DFT results

DFT-PBE gives HfSnO4 (Cmmm) a static dielectric constant ε_0 of 17.9. rev-vdW-DF2 gives ordered W0.5Mo0.5Se2 (P-6m2) (at the lattice parameters of WMoS4) an average distance from each atom to its closest neighbor of 2.507 Å and an average Se-site bond length (3 nearest neighbors) of 2.507 Å. PBE0@PBE predicts that InPS4 (I-4) (under uniaxial strain of -3% in the [001] direction) has a computed E_g (direct) of 4.239 eV. As measured, unstrained InPS4 (I-4) has a band gap of 3.44 eV. r2SCAN+D3(BJ) gives InGaAl2N4 (P-42m) (+2.25% [110]/[001] shear strain) (remark: without LO-TO splitting) an ω_max(Γ) of 699 1/cm. MACE-MPA-0 (machine-learned potential) predicts that Sr2ZrSnO6 (I4/m) (under uniaxial strain of +0.8% in the [001] direction) has an elastic strain energy of 0.692 meV atom⁻¹ and a uniaxial stress σ (positive in tension) of 1.950 GPa. DFT-PBE gives Ba2InNbO6 (Amm2) (at the lattice parameters of Pb2InNbO6) a computed E_g (direct) of 2.869 eV. DFT (LDA) predicts that CaMg2Bi2 (P-3m1) ([0001] axis strained by +3%, remaining dimensions unchanged) has a lowest optical phonon frequency at Γ (imaginary shown as negative) of 58.98 1/cm. PET-MAD-S 1.6 (machine-learned potential) predicts that HgZn7Se4S4 (Pm) (under biaxial strain of +2% in the (001) plane, other dimensions fixed) has an elastic strain energy of 7.991 meV atom⁻¹ and a mean in-plane stress σ_∥ (positive = tensile) of 2.800 GPa. DFT (LDA) gives Nb2Se5 (I4/mmm) (at 7.5 GPa) an electronic DOS in a window of about ±0.2 eV centered on the Fermi energy of 0.688 states/eV per atom. DFT-PBE gives CoCuIn3 (P3m1) an average volume per atom of 18.8 A^3/atom. RPBE predicts that VP2O7 (P21/c) (biaxial ε_∥ = -2.4%, (001) plane) (remark: doubtful) has an electronic DOS in a window of about ±0.4 eV centered on the Fermi energy of 0.309 states/eV per atom and a spin polarisation near the Fermi level of 99.89 %. PBE+D3(BJ) predicts that ZrVS4 (P-6m2) (biaxial ε_∥ = +1%, (0001) plane) has a (0001) out-of-plane strain of -0.510 %. DFT-PBEsol predicts that Mo3Mn3Pt2 (P-6m2) (under uniaxial strain of +1.6% in the [1-100] direction) has an average volume per atom of 13.6 A^3/atom. MACE-MPA-0 (machine-learned potential) gives NiCuAl2 (P4/mmm) (biaxial ε_∥ = +0.5%, (100) plane) an elastic strain energy of 0.229 meV atom⁻¹ and a mean in-plane stress σ_∥ (positive = tensile) of 0.595 GPa. SevenNet-0 (machine-learned potential) predicts that MgCdZn2O4 (Ima2) has a bulk modulus B_0 of 107 GPa. DFT-r2SCAN gives Ga2MoO6 (P42/mnm) an electron effective mass of 0.69 m_0. DFT (LDA) gives TiVSi4 (F222) (biaxial ε_∥ = +2%, (100) plane) an electronic DOS in a window of about ±0.2 eV centered on the Fermi energy of 0.373 states/eV per atom. DFT-PBEsol gives Fe4Co3Ni (P4/mmm) an electronic DOS in a window of about ±0.2 eV centered on the Fermi energy of 0.952 states/eV per atom, a spin polarisation near the Fermi level of -68.96 % and a largest single-site spin moment (m_max) of 2.768 Bohr magnetons. DFT-PBEsol gives TaWMo2Si8 (Cmm2) an electronic DOS in a window of about ±0.4 eV centered on the Fermi energy of 0.239 states/eV per atom. DFT-PBEsol gives C36 TiCo2 (under uniaxial strain of -1% in the [0001] direction) a cell length a of 4.653 Å, a c-axis length of 14.96 Å, a theoretical density of 7.849 g/cc, an average distance from each atom to its closest neighbor of 2.430 Å, a minimum first-shell coordination distance d_min of Ti of 2.687 Å and a distance from Ti to its farthest first-shell neighbor of 2.850 Å. As measured, unstrained TiCo2 (β hP24, P63/mmc) has a = 4.73 Å. PET-MAD-S 1.6 (machine-learned potential) gives Al4PAs3 (Amm2) a formation energy per atom of -0.64 eV/atom. optB88-vdW predicts that CaZnBiF (P4/nmm) has a formation energy per atom of -1.81 eV/atom. PET-OMat-S (machine-learned potential) predicts that NiPt (P4/mmm) (at the lattice parameters of NiFe) has a bulk modulus B_0 of 513 GPa. DFT-PBE predicts that Ti2InS3 (P-3m1) has an electronic DOS in a window of about ±0.2 eV centered on the Fermi energy of 0.574 states/eV per atom.